Computed values

- A15 V3Si (space group No. 223), at 4 gigapascals: GGA-PBEsol computed E_gap 0.0 eV [measured: V3Si (Pm-3n) at ambient pressure: band gap 0 eV (a metal, no gap)]
- BaAl2HfO6 (space group I-42m): r²SCAN computed E_gap 3.8 eV
- In3GaSe3S (space group No. 156): HSE06@PBE computed E_gap 1.0 eV
- WMo3Te8 (space group No. 187): rSCAN computed E_gap 0.8 eV
- ZnF2 (space group No. 180): PBEsol+D3 computed E_gap 4.2 eV [measured: ZnF2 (P42/mnm): band gap 7.0 eV]
- Cu3ZnO4 (space group No. 44): GGA-PBE computed E_gap 0.0 eV
- MgSiAs2O8 (space group No. 38), +2% strain applied along the [010] axis: GW (G0W0 from PBE) computed E_gap 4.6 eV
- CuGa2Al3O8 (space group No. 1): BLYP computed E_gap 0.4 eV
- Mg2Si (space group Fm-3m): HSE computed E_gap 0.6 eV [measured: band gap 0.77 eV (antifluorite, 0 K)]
- NbCoPb (space group No. 216), biaxial ε_∥ = +4.5%, (110) plane: GW (G0W0 from PBE) computed E_gap 0.7 eV
- tetragonal PbTiO3 (space group P4mm), +1.6% uniaxial strain along [110]: GW (G0W0 from LDA) computed E_gap 3.1 eV
- BaPbZr2O6 (space group P4/mmm), -0.5% biaxial strain in the (001) plane: GGA-PBE computed E_gap 3.2 eV
- MgGeZnO3 (space group No. 156): PBE0 computed E_gap 2.3 eV
- AlGa3N4 (space group No. 156): r²SCAN computed E_gap 2.8 eV [measured: AlGa3N4 (alloy, P63mc): band gap 3.95 eV (film, 106 nm, 300 K, spectroscopic ellipsometry)]
- InScO3 (space group No. 12): rSCAN computed E_gap 3.5 eV
- MgCd3SSe3 (space group R3m), +1.8% shear strain between [1-100] and [11-20]: GGA-PBEsol computed E_gap 0.8 eV